First-principles data

We ran HSE on Al2Li2Se3S (Pm) and found that its theoretical band gap is 1.98 eV.

When YGe2TaO8 (I-4m2) is calculated with HSE06@PBE, the theoretical band gap is 5.45 eV.

Experimentally, bulk AlSb (zincblende, F-43m) has a band gap of 1.6 eV (0 K). We ran r²SCAN on the (110) surface plane of AlSb (aluminium antimonide) (F-43m) (8.7 Å slab) and found that its theoretical band gap is 0.93 eV.

When Ga2SeS (P3m1) is calculated with GGA-PBEsol, the theoretical band gap is 1.05 eV.

We ran GGA-PBE on the (0001) surface of 4H-Ge (P63/mmc) (19.7 Å film, hydrogen-capped) (remark: doubtful: the gap is so narrow that the bands may be crossed or inverted) and found that its theoretical band gap is 0.11 eV.

As measured, HfS2 (P-3m1) has a band gap of 1.96 eV (n-type). We ran PBE0@PBE on a 2D sheet of 1T-hafnium(IV) sulfide (P-3m1) (2-layer stack) and found that its theoretical band gap is 2.70 eV.

We ran HSE06@PBE on a 2D sheet of ZrHfS4 (C2/m) (2-layer stack) and found that its theoretical band gap is 2.16 eV.

When MgNaAs (P4/nmm) is calculated with HSE03, the theoretical band gap is 1.51 eV.

Experiment gives CdSe0.6Te0.4 (hexagonal, P63mc) a band gap of 1.55 eV (film, optical absorption). We ran GGA-PBE on a Cd5Se3Te2(100) slab (Imm2) (9.0 Å slab) and found that its theoretical band gap is 1.35 eV.

Experimentally, bulk KCl (Fm-3m) has a band gap of 8.7 eV (single crystal, direct). We ran HSE06@PBE on a B2 muriate of potash(110) slab (Pm-3m) (8.1 Å slab) and found that its theoretical band gap is 5.36 eV.

Experiment gives MoTe2 (P63/mmc) a band gap of 1.0 eV (2H). We ran rev-vdW-DF2 on α-molybdenum(IV) telluride and found that its theoretical band gap is 0.70 eV.

When FeLa2ScO6 (R-3) is calculated with r²SCAN+rVV10 (remark: not the ground state), the theoretical band gap is 1.48 eV.

When Mn2V2O7 (C2/m) is measured, the band gap is 1.75 eV (beta, monoclinic thortveitite-like, powder, UV-vis diffuse reflectance). We ran PBEsol0 on β-manganese(II) pyrovanadate (remark: not the ground state) and found that its theoretical band gap is 2.07 eV.

When an Al4Ag(100) slab (C2/m) (12.3 Å slab) is calculated with GGA-PBEsol, the theoretical band gap is 0.00 eV.

Experimentally, bulk In0.5Ga0.5P (alloy) has a band gap of 1.99 eV (13 K, direct). When a GaInP2(11-20) slab (P3m1) (4.0 Å slab) is calculated with HSE06@PBE, the theoretical band gap is 2.61 eV.

We ran r²SCAN0 on MgBaBO3F (P-6) and found that its theoretical band gap is 6.86 eV.

In the lab, ZnTe (P63mc) shows a band gap of 2.3 eV (nanostructure, micro-photoluminescence of single nanowires at room temperature). We ran GLLB-SC on a hexagonal zinc telluride(10-10) slab (P6_3mc) (7.5 Å slab) and found that its theoretical band gap is 2.83 eV.

We ran PBE+D3(BJ) on a sheet of BiSbI6 (R3) (1 layer) and found that its theoretical band gap is 2.30 eV.

We ran HSE06@PBE on the (001) surface of GeSi3 (P2/m) (13.5 Å film, hydrogen-capped) and found that its theoretical band gap is 1.33 eV.

When GaB3As4 (P-43m) is calculated with PBE0@PBE, the theoretical band gap is 1.75 eV.

We ran HSE on In4PAs3 (Amm2) and found that its theoretical band gap is 0.45 eV.

Experimentally, Si0.5Ge0.5 (alloy, amorphous) has an optical gap of 1.45 eV (film, hydrogenated a-Si,Ge:H, about 50 at.% Ge, glow discharge, Tauc plot). We ran HSE on zinc-blende SiGe and found that its theoretical band gap is 1.21 eV.

As measured, bulk ZnS (β, F-43m) has a band gap of 3.6 eV (0 K). When a zinc-blende ZnS(110) slab (F-43m) (11.6 Å slab) is calculated with HSE06@PBE, the theoretical band gap is 3.53 eV.

In experiments on bulk RuAl (Pm-3m), the band gap is 0 eV (metallic, no gap). We ran PBE+SOC on a B2 ruthenium monoaluminide(110) slab (6.4 Å slab) and found that its theoretical band gap is 0.00 eV.

We ran GGA-PBEsol on a SnGeSi(100) slab (C2/m) (6.2 Å film with H-terminated surfaces) and found that its theoretical band gap is 0.88 eV.

When a slab cut parallel to the (110) plane of PbSe (lead monoselenide) (approximately 13 Å thick, with Ge on the outermost Pb sites) is calculated with rev-vdW-DF2, the theoretical band gap is 0.50 eV.

We ran HSE06@PBE on Rb3CsF4 (Pm-3m) and found that its theoretical band gap is 7.24 eV.

When a NiCoFe(010) slab (Imm2) (7.0 Å slab) is calculated with LDA, the theoretical band gap is 0.00 eV.

We ran GGA-PBEsol on an Al3Ga2Sb5(100) slab (C2) (9.7 Å slab) and found that its theoretical band gap is 0.51 eV.

We ran HSE06@PBE on W2TeSSe2 (Pm) and found that its theoretical band gap is 1.21 eV.

When a WTiC2(11-20) slab (R-3m) (9.1 Å slab) is calculated with r²SCAN+rVV10, the theoretical band gap is 0.00 eV.

As measured, HfO2 (phase not stated) has a band gap of 5.8 eV (approximate). When t-hafnium(IV) oxide is calculated with PBE0@PBE, the theoretical band gap is 7.07 eV.